According to DFT (r2SCAN), AgLa3O6 (space group P2/m, monoclinic) (remark: without LO-TO splitting) has a maximum zone-center phonon frequency (no LO-TO splitting) of 602 cm^-1.
At the hybrid DFT (HSE06) level, B8 aluminum arsenide ((0001)-plane biaxial strain: -2.4%) (remark: without LO-TO splitting) shows a maximum zone-center phonon frequency (no LO-TO splitting) of 382 cm^-1. Measurements on unstrained AlAs (zinc blende, F-43m) find a highest zone-centre phonon of 363 cm⁻¹ (Raman).